At the HSE06 level, indium sesquitelluride (In2Te3) (Imm2) shows an atomic volume of 37 Å³ per atom. In the lab, In2Te3 (F-43m) shows a volume of 35.18 Å³/atom (diffraction). At the revPBE+D3 level, Tl2Te (C2/c) shows a heat of formation of -0.3 eV per atom. When it is measured, the formation enthalpy is -19.2 kcal/mol (298 K). At the r2SCAN+D4 level, Sr2Co2O5 (Ima2) shows a Co spin moment of 2.70 Bohr magnetons and an O spin moment of 0.30 Bohr magnetons. Experimentally, it has an ordered moment of 3.12 μB (for Co, give or take 0.13, the larger of two, on the octahedral site, at 10 K, by neutron diffraction, on a powder). According to LC-ωPBE, SrCd2Sb2 (P-3m1) (after r2SCAN+rVV10 structural relaxation) has a theoretical min. direct gap of 4.53 eV. At the DD-r2SCANH with spin-orbit coupling level, alpha-BaZn2As2 (with r2SCAN cell and atomic positions) shows a theoretical E_gap of 0.8 eV. Measurements on BaZn2As2 (tetragonal ThCr2Si2-type (beta), I4/mmm) find a band gap of 0.23 eV (ceramic, four-probe dc conductivity). According to PBE, Pb2V2O5(SeO3)2 (P-1) has an atomic volume of 15 Å³ per atom. Experiment gives it a volume of 14.04 Å³/atom (293 K, diffraction). At the rev-vdW-DF2 level, Na3Sn2ClF6 (R-3c) shows an a-axis length of 5.753 angstrom and a unit cell dimension c of 43.415 angstrom. When it is measured, a = 5.741, c = 43.503 Å (296 K, X-ray diffraction). According to HSE06+D3, Ni3P (I-4) has a C33 of 348 GPa, a C44 of 89.1 GPa and a C66 of 100 GPa. At the BEEF-vdW level, zircon-type LuPO4 (I41/amd) shows an atomic volume of 12 Å³ per atom. As measured, it has a volume of 11.45 Å³/atom (diffraction). According to LDA, rock-salt TaC (Fm-3m) has an atomic volume of 11 Å³ per atom. Experimentally, it has a volume of 11.04 Å³/atom (diffraction). At the PBE0 level, GdMnO3 (Pnma) shows a theoretical E_gap of 3.0 eV. Measurements on GdMnO3 (Pnma) find an optical gap of 1.2 eV (roughly, taken as an indirect gap, at an unstated temperature, from a Tauc plot of absorption, on a sol-gel sample). At the HSE06 level, KInS2 (C2/c) shows a theoretical min. direct gap of 3.20 eV.